Calculated properties

In the lab, Cu2O(SO4) (C2/m) shows a = 9.37, b = 6.319, c = 7.639 Å (on the paper's own axes). RPBE gives Cu2O(SO4) (space group C2/m) a lattice parameter a of 9.753 angstrom, a cell length b of 6.557 angstrom, a c-axis lattice parameter of 8.222 angstrom and a lattice parameter β of 125.52 degrees.
In the lab, LaCuOSe (P4/nmm) shows a volume of 18.19 Å³/atom (diffraction). MS2 predicts that lanthanum copper oxyselenide (LaCuOSe) (space group P4/nmm) has a volume per atom of 17.7 Å^3/atom.
HSE06 predicts that cubic spinel cadmium indate has a calculated energy band gap of 2.54 eV.
In the lab, Al2O3 (R-3c) shows a refractive index of 1.76 (sapphire, birefringent) and a size of the birefringence of 0.008 (corundum, single crystal, visible). r2SCAN with independent particles and HSE06's gap, at 589 nm predicts that alpha-Al2O3 (space group R-3c) (on the r2SCAN structure) has a refractive index n of 1.72 and a birefringence magnitude of 0.0104.